Calculated properties

formula & symmetry & system & measured & functional & result \\
\hline
TaNbP2 & Pmm2 & Hf substituting for Ta (site 3 of 4), 25% Hf & - & PBE & lattice constant a 3.347 Å; lattice constant b 3.360 Å; lattice constant c 23.08 Å; mean distance from the doped site to its 6 nearest neighbours 2.614 Å; change in volume per atom 1.713 % \\
Ta2WMoP4 & Cm & - & - & r2SCAN & lattice constant a 8.638 Å; lattice constant b 3.276 Å; lattice constant c 8.620 Å \\
Al5As2Sb3 & I-4m2 & - & - & PBEsol & lattice constant a 4.229 Å; lattice constant c 29.81 Å; density 4.050 g/cm³; mean distance to the nearest neighbour 2.562 Å; shortest distance between two atoms 2.509 Å \\
rutile GeO2 & P4_2/mnm & - & a = 4.39, c = 2.86 Å (rutile) & PBEsol & lattice constant a 4.430 Å; lattice constant c 2.886 Å \\
MgCdZn2O4 & Pm & In atom occupying a Zn lattice site (site 2 of 2), In doping level: 25% & - & PBEsol & lattice constant a 5.494 Å; lattice constant b 3.359 Å; lattice constant c 5.848 Å; mean distance from the doped site to its 4 nearest neighbours 2.094 Å; change in volume per atom 4.817 % \\
CaF2-type CoSi2 & - & Pd atom occupying a Co lattice site, Pd doping level: 25% & - & PBE & lattice constant a 5.476 Å; mean distance from the doped site to its 8 nearest neighbours 2.468 Å; change in volume per atom 5.960 % \\
MgZnO2 & Pm & N substituting for O (site 6 of 8), 6.25% N & - & PBE & lattice constant a 5.685 Å; lattice constant b 3.325 Å; lattice constant c 10.46 Å; mean distance from the doped site to its 4 nearest neighbours 2.025 Å; change in volume per atom 0.631 % \\
KLaHf2O6 & I-42m & Sc atom occupying a La lattice site, site fraction 1/4 & - & PBEsol & lattice constant a 5.687 Å; lattice constant c 8.198 Å; mean distance from the doped site to its 4 nearest neighbours 2.056 Å; change in volume per atom -1.536 % \\
In4GaAlN6 & P3m1 & O atom occupying a N lattice site (site 4 of 6), site fraction 1/18 & - & PBEsol & lattice constant a 3.400 Å; lattice constant c 16.78 Å; mean distance from the doped site to its 4 nearest neighbours 2.136 Å; change in volume per atom 0.439 % \\
Si2GeO6 & C2 & Al atom occupying a Ge lattice site, site fraction 1/4 & - & PBE & lattice constant a 8.942 Å; lattice constant b 5.016 Å; lattice constant c 5.599 Å; mean distance from the doped site to its 4 nearest neighbours 1.749 Å; change in volume per atom 2.203 % \\
BiSb3S2Te4 & Cm & Pb atom occupying a Sb lattice site (site 3 of 3), site fraction 1/9 & - & PBE+D3(BJ) & lattice constant a 7.241 Å; lattice constant b 4.181 Å; lattice constant c 19.49 Å; mean distance from the doped site to its 3 nearest neighbours 2.950 Å; change in volume per atom 0.607 % \\
laurite (RuS2) & - & Se atom occupying a S lattice site, site fraction 1/16 & - & r2SCAN & lattice constant a 5.654 Å; mean distance from the doped site to its 4 nearest neighbours 2.379 Å; change in volume per atom 1.242 % \\
RbNbO3 & P4mm & - & - & PBE & lattice constant a 3.845 Å; lattice constant c 5.747 Å \\
bronze-phase TiO2 & - & - & a = 12.197, b = 3.754, c = 6.535 Å (on the paper's own axes), density = 3.73 g/cm³ (TiO2(B), monoclinic) & LDA & lattice constant a 12.08 Å; lattice constant b 3.704 Å; lattice constant c 6.477 Å; density 3.828 g/cm³; mean distance to the nearest neighbour 1.839 Å; β of the conventional cell 107.0 ° \\
AuInSe2 & R3m & - & - & PBEsol & lattice constant a 4.310 Å; lattice constant c 20.44 Å; density 7.115 g/cm³; mean distance to the nearest neighbour 2.570 Å; shortest distance between two atoms 2.501 Å \\
Ga3Al2NP4 & R3m & S atom occupying a P lattice site (site 3 of 4), S doping level: 6.25% & - & r2SCAN & lattice constant a 3.747 Å; lattice constant c 45.68 Å; mean distance from the doped site to its 4 nearest neighbours 2.409 Å; change in volume per atom 0.303 % \\
GeC & - & free-standing 2D crystal & - & PBE & lattice constant a 3.255 Å; height between the outermost atoms 0.000 Å \\
RuCoNi2Si8 & P2/m & Al substituting for Ni (site 2 of 2), 1 in 4 & - & PBE & lattice constant a 6.811 Å; lattice constant b 3.929 Å; lattice constant c 6.712 Å; mean distance from the doped site to its 8 nearest neighbours 2.536 Å; change in volume per atom 3.815 % \\
TaNbS2Te2 & P-6m2 & - & - & PBE+D3(BJ) & lattice constant a 3.378 Å; lattice constant c 13.11 Å \\
YAl2N3 & P-3m1 & - & - & PBE & lattice constant a 3.105 Å; lattice constant c 7.554 Å \\
Hf3W3C5 & Cm & Ta substituting for Hf (site 1 of 2), 16.7% Ta & - & r2SCAN & lattice constant a 5.465 Å; lattice constant b 9.442 Å; lattice constant c 5.468 Å; mean distance from the doped site to its 5 nearest neighbours 2.199 Å; change in volume per atom -1.009 % \\
Ni2SiO4 spinel & - & Ga atom occupying a Si lattice site, Ga doping level: 12.5% & - & PBEsol & lattice constant a 8.042 Å; mean distance from the doped site to its 4 nearest neighbours 1.871 Å; change in volume per atom 0.767 % \\
W & - & (111)-cut slab, around 7 Å in thickness & - & PBE & lattice constant a 4.501 Å; mean distance to the nearest neighbour 2.605 Å; height between the outermost atoms 5.922 Å \\
ZnO & P42/mnm & - & - & r2SCAN & lattice constant a 5.513 Å; lattice constant c 3.249 Å \\
ZnIn2S4 & I4_1/amd & Cu atom occupying a Zn lattice site, site fraction 1/4 & - & PBEsol & lattice constant a 7.443 Å; lattice constant c 10.60 Å; mean distance from the doped site to its 4 nearest neighbours 2.303 Å; change in volume per atom -0.942 % \\
Sc2Y3AlN6 & P2/m & - & - & PBE & lattice constant a 5.732 Å; lattice constant b 3.291 Å; lattice constant c 8.072 Å \\
NbMoN2 & P-3m1 & - & - & PBEsol & lattice constant a 2.932 Å; lattice constant c 10.90 Å \\
GaSb & - & (10-10)-cut slab, around 11 Å in thickness & - & PBEsol & lattice constant a 4.307 Å; lattice constant b 7.099 Å; mean distance to the nearest neighbour 2.619 Å; height between the outermost atoms 9.293 Å \\
Ge3Si5 & P3m1 & - & - & PBE & lattice constant a 3.929 Å; lattice constant c 12.96 Å \\
SnGe2SiO8 & Pm & - & - & PBEsol & lattice constant a 4.440 Å; lattice constant b 2.923 Å; lattice constant c 8.956 Å; density 6.002 g/cm³; mean distance to the nearest neighbour 1.866 Å; β of the conventional cell 90.63 ° \\
FeAs2 & - & (100)-cut slab, around 10 Å in thickness & - & PBEsol & lattice constant a 2.841 Å; lattice constant b 5.906 Å; mean distance to the nearest neighbour 2.283 Å; height between the outermost atoms 9.779 Å \\
As2PN5 & Cm & - & - & r2SCAN & lattice constant a 14.26 Å; lattice constant b 2.751 Å; lattice constant c 4.565 Å; β of the conventional cell 108.4 ° \\